r2SCAN+U predicts that CuO (space group P2/m, no. 10) has a volume of 10.5 Å3/atom. In the lab, CuO (C2/c) shows a volume of 9.85 Å³/atom (diffraction).

r2SCAN gives AgPdSc2 (space group Fm-3m, no. 225) an electron-phonon resistivity at 300 K of 18.4 uOhm cm.

r2SCAN gives Zr3NiAl2N (space group Fd-3m) a net magnetization of 0.00 μ_B/atom.

phonons alone in r2SCAN, at 300 K predicts that GeMo3Si5 (space group Fmm2, no. 42) (spin-orbit: if heavy) has a phonon-limited electrical resistivity at 300 K (r2SCAN, including any spin-orbit correction) of 15.62 uOhm cm and an electron mean free path λ at 300 K (r2SCAN, with any SOC correction) of 41.0 nm.

anisotropic Eliashberg theory in r2SCAN gives Al2BaGe2 (space group I4/mmm, no. 139) a r2SCAN superconducting critical temperature from the anisotropic Eliashberg equations of 0.0 K.

r2SCAN+rVV10 predicts that In2PtRu (space group Fm-3m, no. 225) has a calculated VBM–CBM gap of 0.00 eV.

r2SCAN predicts that NaTaTe2 (space group P63/mmc, no. 194) has a calculated minimum direct band gap of 0.92 eV.

r2SCANh predicts that Al2AsP (space group P-4m2) has a static dielectric constant ε0 of 9.6.